1. SnBaNa$_{2}$Br$_{6}$ in R3: MACE-MPA-0 (machine-learned potential) formation energy per atom -1.66 eV/atom
2. ordered Ba$_{0.5}$Sr$_{0.5}$Cu in P4/mmm, at the lattice parameters of BaSrZn$_{2}$: GGA-PBEsol D(E) averaged from about 0.2 eV below to about 0.2 eV above E$_{F}$ 0.849 states/eV per atom, Fermi velocity averaged over the Fermi surface 4.215 10⁵ m/s, isotropically averaged Drude plasma energy 4.104 eV, intraband plasma energy for polarisation parallel to the basal plane 3.976 eV, Drude plasma frequency for light polarized along c 4.348 eV, directionally averaged resistivity–mean free path product 15.20 10⁻¹⁶ Ω m²
3. α-N in Pa-3: HSE06+D3 (remark: without LO-TO splitting) top zone-centre optical mode 2557 1/cm; vs lab value: highest zone-centre phonon = 2328 cm⁻¹ (Raman)
4. BiCa$_{2}$SbO$_{6}$ in C2/m: HSE06 minimum optical phonon frequency ω$_{min}$ at the Γ point (imaginary modes negative) 58.11 1/cm
5. W$_{3}$Ta$_{2}$HfC$_{6}$ in P4/mmm: r2SCAN+D3(BJ)-ATM D(E) averaged from about 0.4 eV below to about 0.4 eV above E$_{F}$ 0.372 states/eV per atom
6. Al$_{2}$MgSr in R3m: r²SCAN (remark: doubtful) Drude plasma frequency for light polarized along c 4.281 eV
7. InCdAsS in R3m, -1.5% strain applied along the [0001] axis: MACE-MPA-0 (machine-learned potential) energy relative to the unstrained structure 1.623 meV/atom, σ (uniaxial, tension positive) -1.228 GPa
8. Al$_{4}$SiGe$_{3}$O$_{14}$ in R$\bar{3}$m: LDA CBM effective mass 0.31 m_e
9. AgPN$_{2}$ in I$\bar{4}$2d, pressurized to 4 GPa: GGA-PBEsol (remark: without LO-TO splitting) top zone-centre optical mode 1080 1/cm
10. Al$_{3}$BN$_{2}$P$_{2}$ in P$\bar{4}$m2: r²SCAN minimum optical phonon frequency ω$_{min}$ at the Γ point (imaginary modes negative) 184.8 1/cm
11. MoWNb$_{2}$C$_{4}$ in P3m1: GGA-PBEsol D(E) averaged from about 0.2 eV below to about 0.2 eV above E$_{F}$ 0.425 states/eV per atom, Voigt–Reuss–Hill shear modulus 178.3 GPa, VRH-averaged elastic modulus E 454.0 GPa, elastic stiffness c11 558.8 GPa, elastic stiffness c12 220.1 GPa, elastic stiffness c13 161.1 GPa
12. CaAuLi in Imm2: PET-OMAD-S (machine-learned potential) formation energy per atom -0.52 eV/atom